r²SCAN+rVV10 predicts that NdBi2O4Cl (space group P4/mmm, No. 123) has a volume of 17 Å³/atom. In the lab, NdBi2O4Cl (P4/mmm) shows a volume of 17.16 Å³/atom (diffraction). r²SCAN+U predicts that Cu2FeVO4 (copper iron vanadium oxide) (space group P2_1/m, No. 11) has a volume of 11 Å³/atom. r²SCANh predicts that CuGaGe2N4 (space group I-4, No. 82) has a volume of 11 Å³/atom. vdW-DF-cx predicts that vacancy-ordered double perovskite Rb2SnBr6 has a volume of 34 Å³/atom. r2SCAN predicts that KGdSiS4 (space group P21) has a volume of 25 Å³/atom. r²SCANh gives CsLu3O5 (cesium lutetium oxide) (space group Cmcm, No. 63) a volume of 16 Å³/atom. r2SCAN predicts that Cu2MnSe4 (copper manganese selenide) (space group I-42d, No. 122) has a volume of 23 Å³/atom. r2SCAN predicts that TaSeS (space group R3m, No. 160) has a volume of 22 Å³/atom. PBE predicts that intermetallic DyRh2In (space group Fm-3m, No. 225) has a volume of 18 Å³/atom. r2SCAN gives CaSc2S4 (calcium scandium sulfide) (space group Pnma, No. 62) a volume of 21 Å³/atom. When it is measured, the volume is 20.63 Å³/atom (diffraction). r2SCAN predicts that SrBeF4 (strontium beryllium fluoride) (space group I4_1/a, No. 88) has a volume of 12 Å³/atom. r²SCAN+rVV10 predicts that Ag2TcI6 (silver technetium iodide) (space group R-3, No. 148) has a volume of 33 Å³/atom. r²SCAN+rVV10 gives CaRu2P2 (calcium ruthenium phosphide) (space group I4/mmm, No. 139) a volume of 16 Å³/atom. r2SCAN gives LaPtGe2 (lanthanum platinum germanide) (space group Cmcm, No. 63) a volume of 21 Å³/atom. PBE predicts that NaAgZr2F11 (sodium silver zirconium fluoride) (space group P-1, No. 2) has a volume of 16 Å³/atom. Experimentally, it has a volume of 14.99 Å³/atom (diffraction). r2SCAN gives (H3O)CoCl3 (space group R3c) a volume of 14 Å³/atom. HSE06 predicts that Ac2PtO2 (space group P-3m1) has a volume of 22 Å³/atom. r2SCAN gives KBr·2H2O (space group I-42d) a volume of 15 Å³/atom. r2SCAN gives KPtTaTe3 (potassium platinum tantalum telluride) (space group C2/m, No. 12) (spin-unpolarized) a volume of 29 Å³/atom. r2SCAN gives LiAs (space group P21/c) a volume of 18 Å³/atom. Experimentally, LiAs (P21/c) has a volume of 18.01 Å³/atom (diffraction). r2SCAN predicts that ThSnF6 (thorium tin fluoride) (space group P3, No. 143) has a volume of 17 Å³/atom. PBE predicts that Cu2O(SO4) (space group C2/m) has a volume of 13 Å³/atom. Experiment gives it a volume of 11.94 Å³/atom (diffraction). r2SCAN predicts that MnNi4H3 (space group Cm) has a volume of 8 Å³/atom. r2SCAN gives Mg4Ni2PtO8 (magnesium nickel platinum oxide) (space group I4/mmm, No. 139) a volume of 10 Å³/atom. r2SCAN gives Li5Cr2H13 (lithium chromium hydride) (space group C2/m, No. 12) a volume of 8 Å³/atom. PBE gives ordered Ge0.5Si1.5Te3 (space group R-3m, No. 166) a volume of 55 Å³/atom. PBE predicts that intermetallic Ca4Gd2Mg3 (space group I4/mmm, No. 139) has a volume of 34 Å³/atom. r²SCAN+rVV10 gives CrHfF6 (chromium hafnium fluoride) (space group I4/mmm, No. 139) a volume of 17 Å³/atom. r2SCAN gives intermetallic RuSn (space group P2_13, No. 198) a volume of 17 Å³/atom. r2SCAN predicts that CaIr2Ge2 (space group I4/mmm) has a volume of 18 Å³/atom. r2SCAN gives BaVS3 (barium vanadium sulfide) (space group P6_3/mmc, No. 194) a volume of 22 Å³/atom. In experiments on BaVS3 (Cmcm), the volume is 21.73 Å³/atom (diffraction). r2SCAN gives FeNi3Be4 (space group P4/mmm) a volume of 9 Å³/atom.